formula; symmetry; system; functional; remark; result; measured
KHS (potassium hydrogen sulfide); P2_1/m; ε_biax = -1.2% in the (001) plane; PBEsol; -; "lowest zone-center optical phonon frequency (negative if imaginary) 47.97 cm-1; mean high-frequency relative permittivity 3.006; n_avg (long-wavelength limit, mean over directions) 1.734"; -
β-brass (ZnCu); Pm-3m; -; LDA; -; atomic volume 11.9 Å³/atom; volume = 12.77 Å³/atom (diffraction)
Al2B5N6P; R3m; -; PET-OMat-S (machine-learned potential); -; lowest zone-center optical phonon frequency (negative if imaginary) 112.3 cm-1; -
Mo2 N1 Ta1; C2/m; at the lattice parameters of TaV2N; LDA; -; "density of states N(E) averaged over approximately E_F ± 0.2 eV 0.514 states/eV per atom; mean magnitude of the group velocity on the Fermi surface 5.467 10⁵ m/s"; -
Mn1 Pb1; P2_13; -; PBEsol; -; magnetic moment per atom 1.54 μ_B/atom; -
C4 Nb1 Ti3; R-3m; -; optB88-vdW; -; density of states N(E) averaged over approximately E_F ± 0.2 eV 0.262 states/eV per atom; -
Mg7ZnSn4; P-43m; -; LDA; -; formation enthalpy -0.16 eV/atom; -
O3 Sb1 Sc1; R3m; -; HSE06; doubtful; hole conductivity effective mass (directional harmonic mean) 1.783 mₑ; -
Na2 O6 Se1 Si1; R3; -; PET-OMat-S (machine-learned potential); -; atomic volume 11.0 Å³/atom; -
Be2Cd2STe3; Pmm2; -; HISS; -; effective mass of electrons 0.25 mₑ; -
K3 Lu3 S4 Se2; C2/m; -; PBEsol; -; formation enthalpy -1.79 eV/atom; -
Hf1 Mg1 Pd2; P4/mmm; -; r2SCAN; -; atomic volume 17.4 Å³/atom; -
In2 Sb1 Te1; P4/mmm; -; HISS; -; compression modulus 56 GPa; -
Sc1 Ti1 Zn1; P4/nmm; -; PBEsol+SOC; -; density of states N(E) averaged over approximately E_F ± 0.2 eV 0.943 states/eV per atom; -
Cd1 Mg2 S4 Zn1; P-42m; -; HSE06; doubtful: it includes the strain energy of another functional's geometry; alloy formation enthalpy from the P-43m parent compounds Mg3ZnS4 and Cd3ZnS4 0.153 meV/atom; -
Li4Ba3SrP4; C2/m; -; PBEsol; -; "mean interatomic distance between barium and its 12 nearest neighbouring atoms 3.334 Å; mean interatomic distance between strontium and its 12 nearest neighbouring atoms 3.253 Å"; -
Ca2AlBiO6; R3; -; MACE-MPA-0 (machine-learned potential); without LO-TO splitting; highest-frequency Γ mode without LO–TO splitting 580 cm-1; -
Al1 Cu2 Ga1 O4; P-3m1; 1/1 SL; revTPSS; -; effective mass of electrons 0.54 mₑ; -
β-YAl3; R-3m; -; PBEsol; -; resistivity ρ at 300 K 17.2 μΩ·cm; -
La1 N1 Sb1 Zn1; R3m; at the lattice parameters of LaZnAsN; r2SCAN+D3(BJ)-ATM+SOC; -; "density of states N(E) averaged over approximately E_F ± 0.2 eV 0.574 states/eV per atom; mean magnitude of the group velocity on the Fermi surface 3.606 10⁵ m/s"; -
Co2 Li1 Si1; Fm-3m; -; HISS; without LO-TO splitting; highest-frequency Γ mode without LO–TO splitting 581 cm-1; -
MnGaGe; P4/nmm; -2.4% uniaxial strain along [100]; MACE-MPA-0 (machine-learned potential); -; "energy relative to the unstrained structure 3.345 meV/atom; uniaxial stress σ (positive in tension) -2.963 GPa"; -
Al2 Se1 Sn1; I-42d; ε_biax = +3% in the (110) plane; vdW-DF2; -; "energy relative to the unstrained structure 11.73 meV/atom; average in-plane stress (tensile positive) 2.085 GPa"; -
Fr2MnI2Cl4; I4/mmm; +1% biaxial strain in the (001) plane; HSEsol; -; calculated band gap E_g 0.85 eV; -
Sn2Ge5Pb; R3m; -; MS-B86bl; doubtful: it includes the strain energy of another functional's geometry; formation enthalpy 0.14 eV/atom; -
3R-molybdenum disulphide; R3m; -; PET-MAD-S 1.6+D3(BJ) (machine-learned potential); -; atomic volume 17.8 Å³/atom; volume = 17.68 Å³/atom (diffraction)
Cu3 O4 Sr1; Cmmm; -1% strain applied along the [010] axis; PBEsol; doubtful; atomic volume 13.1 Å³/atom; -
Ba2 Se1 Te1; R-3m; -; LDA; -; atomic volume 37.3 Å³/atom; -
In1 Mg1; P4/mmm; -; PBEsol; -; "ρ_calc 5.145 g cm⁻³; ⟨d_NN⟩ 3.145 Å; unit cell dimension a 3.213 Å; c-axis lattice parameter 4.349 Å; average distance from the Mg site to its 12 nearest neighbors 3.168 Å"; a = 3.239, c = 4.392 Å (diffraction)
As4 Mo1 Ta2 W1; Amm2; -; rev-vdW-DF2; doubtful: it includes the strain energy of another functional's geometry; formation enthalpy -0.23 eV/atom; -
N2 Nb1 Ta3; P3m1; -; HSEsol+SOC; -; density of states N(E) averaged over approximately E_F ± 0.2 eV 0.331 states/eV per atom; -
Ca2SiSe5; Cm; -; optB88-vdW; -; formation enthalpy -1.09 eV/atom; -